DFT results

| formula | space group | system | theory | remark | result | lab value |
|---|---|---|---|---|---|---|
| 2H-MoS₂ | - | substitutional Re impurity at the Mo site, 1 in every 8 substituted | rSCAN | doubtful | total magnetic moment per cell 0.249 μB; maximum site-projected spin moment 0.118 μB | - |
| VO₂ | - | slab cut parallel to the (100) plane, ~11 Å thick | HSE06+D3(BJ)-ATM | - | theoretical E_g 0.00 eV | - |
| In₂GaAs₃(010) slab | Cc, monoclinic | t_film = 19.0 Å | SevenNet-0+D3(BJ) (machine-learned potential) | - | surface energy per unit area 0.66 J m-2 | - |
| PdSeS | P2₁/c, monoclinic | neutral S on the Se site, simulation box of 24 atoms | rev-vdW-DF2 | - | average outward breathing displacement of the defect's nearest neighbours -0.046 Å; maximum host-atom displacement Δr_max 0.061 Å | - |
| antifluorite Rb₂Te | Fm3̄m, cubic | - | r²SCAN | - | lattice constant a 8.555 Å | a = 8.49 Å (powder) |
| Ti₃MoAl₈ | Amm2, orthorhombic | - | GGA-PBEsol | - | density of states N(E) averaged over approximately E_F ± 0.4 eV 0.555 states/eV per atom | - |
| Si6SnC5 | P31m | - | HSE06@PBE | - | theoretical E_g 1.46 eV | - |
| GeIn₂Te₄ | - | neutral Ge vacancy defect in a sheet, 28-atom cell, μ_i = μ_i(pure element) | LDA | doubtful: it includes the strain energy of another functional's geometry | E_f 1.00 eV | - |